Task: estimate the r2SCAN meta-GGA result for the lutetium yttrium germanide Lu₂Y₃Ge₅ in Cmcm.
Answer: volume per atom 22 Å3/atom

Task: estimate the r2SCAN meta-GGA result for Ag₂Ga₂S₃Se in C2.
Answer: volume per atom 22 Å3/atom

Task: estimate the r2SCAN meta-GGA result for Cl₂HK₃O₆PtS₂ in Cmc2₁.
Answer: volume per atom 18 Å3/atom
In the lab, it shows a volume of 18.66 Å³/atom (diffraction).

Q: What does r2SCAN meta-GGA give for Cu3Sb in P21/c?
A: The volume per atom is 17 Å3/atom.

Q: What does r2SCANh give for As₈P₂₄PdSn₁₆Zn₁₅ in P1?
A: The volume per atom is 23 Å3/atom.

Task: estimate the r2SCAN+rVV10 result for the scandium gallium oxide Sc₃GaO₆ in P2₁/m.
Answer: volume per atom 12 Å3/atom

Q: What does r2SCAN meta-GGA give for Ni3W7O20 in C2/m?
A: The volume per atom is 11 Å3/atom.

Task: estimate the r2SCAN meta-GGA result for the yttrium bismuth oxide YBiO₃ in P4/nmm.
Answer: volume per atom 16 Å3/atom

Q: What does r2SCAN+rVV10 give for BaN₆Si₃Sr₂ in P2₁/c?
A: The volume per atom is 14 Å3/atom.

Q: What does HSE06 hybrid DFT give for ordered Sc₀.₂₅Ga₀.₇₅N in Cmcm?
A: The volume per atom is 13 Å3/atom.

Task: estimate the r2SCAN+rVV10 result for CsDyS2 in P63/mmc.
Answer: volume per atom 28 Å3/atom

Q: What does LAK give for Al₂Be₁₃P₂₈Si₁₃ in P1?
A: The volume per atom is 17 Å3/atom.

Q: What does r2SCAN+rVV10 give for Ag2CdGeTe2Se2 in C2?
A: The volume per atom is 29 Å3/atom.

Q: What does r2SCAN meta-GGA give for CsRbS₄SmY in Pmma?
A: The volume per atom is 29 Å3/atom.

Q: What does r2SCAN meta-GGA give for Ag₂₄O₃₂RuSb₇ in C2?
A: The volume per atom is 14 Å3/atom.

Task: estimate the r2SCAN+rVV10 result for H₆MoO₆Y₆ in R3̄.
Answer: volume per atom 13 Å3/atom

Task: estimate the r2SCAN meta-GGA result for Zr4V4Ge3Si in Pm.
Answer: volume per atom 17 Å3/atom

Task: estimate the r2SCAN meta-GGA result for the yttrium lead germanide YPbGe in Cmcm.
Answer: volume per atom 25 Å3/atom

Task: estimate the r2SCAN meta-GGA result for BCTa in Cmcm.
Answer: volume per atom 9 Å3/atom

Task: estimate the r2SCAN+rVV10 result for barium metasilicate (BaSiO₃) in P2₁2₁2₁.
Answer: volume per atom 16 Å3/atom

Q: What does r2SCAN+rVV10 give for the magnesium indium aluminum telluride MgInAlTe₄ in I4̄?
A: The volume per atom is 34 Å3/atom.

Q: What does r2SCAN+rVV10 give for Ga₂Ge₂STe₂Zn in P3̄m1?
A: The volume per atom is 26 Å3/atom.

Q: What does r2SCAN meta-GGA give for the magnesium aluminum phosphide Mg₃Al₂P₄ in P4̄2m?
A: The volume per atom is 21 Å3/atom.

Q: What does r2SCAN meta-GGA give for the barium zirconium tantalum oxide Ba₈Zr₃Ta₄O₂₄ in P3̄m1?
A: The volume per atom is 15 Å3/atom.